compound; symmetry; case; method; remark; result; observed
wurtzite GaP; P63mc; -; PBE0@PBE; -; computed smallest direct gap 2.830 eV; GaP (P63mc): band gap = 2.19 eV (nanostructure, film, 10 K, photoluminescence excitation)
tetragonal SnHfSr2O6(1 0 0) surface; I4/m; 11.4 Å thick layer; PBEsol; -; ionization energy 6.11 eV; -
monoclinic In4P3As; Cm; -; r2SCAN; -; shortest distance between two atoms 2.552 Å; -
monoclinic BiSbSe2Te; C2/m; -; PBE+D3(BJ); -; computed smallest direct gap 0.254 eV; BiSbSe2Te (tetradymite solid solution, R-3m): band gap = 0.3 eV (77 K, scanning tunneling spectroscopy)
rhombohedral MoW3(0001) surface; R-3m; 3.7 Å thick layer; PBE; -; computed band gap 0.00 eV; -
tetragonal Ge5SiN8; I-4; -; HSE06@PBE; -; "computed widest gap near the Fermi level 3.419 eV; computed gap between filled and empty levels 3.419 eV"; -
ZnSnN2; R3m; (11-20) surface, 5.1 Å film; LDA; -; computed smallest direct gap 0.197 eV; -
trigonal Rh2Ir; P-3m1; silver substitutional on iridium, 25% Ag doping, in-plane biaxial strain of -1.6%, (0001) orientation (pseudocubic {111}); BLYP; -; density of states within about 0.4 eV of the Fermi level 1.356 states/eV per atom; -
Ga2Al3As5; I-4m2; (100) surface, 6.1 Å film; PBE; -; surface energy 0.70 J/m2; -
zincblende GaN(1 1 0) surface; -; 11.1 Å thick layer; PBEsol; -; ionization energy 5.81 eV; "GaN (P63mc): ionisation energy = 7.5 eV (p-type; sum of electron affinity and band gap)"
α-cristobalite GeO2(0 0 1) surface; P41212; 18.0 Å thick layer; PBEsol; -; electron affinity 5.98 eV; -
monoclinic Nb3Ta5C2N2; Pm; -; LDA; doubtful: it includes the strain energy of another functional's geometry; energy of mixing from Nb4CN and Ta4CN in the P21/m structure -4.298 meV/atom; -
VFe; Pm-3m; (110) surface, 8.0 Å film; r2SCAN; doubtful; work function 4.43 eV; -
InGaSeTe; Cm; sheet, 1 layer; optB88-vdW; -; formation energy -0.34 eV/atom; -
monoclinic Ga2Al4PAs2Sb3; Pm; -; PET-OMat-S (machine-learned potential); -; volume 26.2 Å³/atom; -
monoclinic MoHfO5(0 1 0) surface; Cm; 7.7 Å thick layer; r2SCAN; -; ionization energy 7.31 eV; -
ZrHfS3Te; -; ultrathin sheet; LDA; doubtful; ionization energy 5.32 eV; -
ZrTiO4; P21/m; -; r2SCAN; -; "lattice constant a 6.208 Å; lattice constant b 3.861 Å; lattice constant c 9.402 Å; density 2.994 g/cm³; mean distance to the nearest neighbour 1.891 Å; β of the conventional cell 91.91 °"; ZrTiO4 (orthorhombic, Pbcn): density = 5.06 g/cm³
cubic Cu2Mg; Fd-3m; nickel substitutional on copper, site fraction 1/16; RPBE; -; density of states within about 0.4 eV of the Fermi level 0.393 states/eV per atom; -
hexagonal NbP; P-6m2; -; PBE; doubtful; density of states within about 0.2 eV of the Fermi level 0.263 states/eV per atom; -
InTi2C MAX phase; -; neutral titanium-on-indium antisite defect, relative to the pure elements, supercell of 32 atoms; PBE; doubtful: it includes the strain energy of another functional's geometry; formation energy 1.12 eV; -
hexagonal Pt6GeGaSi; P-6; -; PBEsol; -; volume 14.9 Å³/atom; -
monoclinic CuAl2(0 0 1) surface; P2/m; 13.1 Å thick layer; LDA; -; work function 4.40 eV; -
rhombohedral AlGa3O6; R3; neutral missing gallium atom (site 2 of 3), 40-site supercell; PBEsol; -; "mean outward shift of the defect site's first shell of neighbours 0.142 Å; largest shift of a host atom 0.286 Å"; -